Simulation summary

- ordered W₀.₇₅Mo₀.₂₅SeS (No. 156): r2SCAN+rVV10 (remark: without LO-TO splitting) highest optical phonon frequency at Γ 431 cm⁻¹
- Ti3GeO8 (C222): r2SCAN (remark: without LO-TO splitting) highest optical phonon frequency at Γ 827 cm⁻¹
- Ba5Si2N6 (P212121): r2SCAN (remark: without LO-TO splitting) highest optical phonon frequency at Γ 790 cm⁻¹
- Mg7Al22O40 (Cm): r2SCAN (remark: without LO-TO splitting) highest optical phonon frequency at Γ 913 cm⁻¹
- SrMo₂P₃O₁₂ (No. 2): r2SCAN+U (remark: without LO-TO splitting) highest optical phonon frequency at Γ 1192 cm⁻¹
- alpha-MnMoO4-type VCrO₄: r2SCAN+U (remark: without LO-TO splitting) highest optical phonon frequency at Γ 950 cm⁻¹ [measured: VCrO4 (Cmcm): highest zone-centre phonon = 930 cm⁻¹ (powder, Raman spectroscopy)]
- IrSc₂ (No. 227): r2SCAN (remark: without LO-TO splitting) highest optical phonon frequency at Γ 292 cm⁻¹
- SrZnOTe (P63mc): r2SCAN (remark: without LO-TO splitting) highest optical phonon frequency at Γ 584 cm⁻¹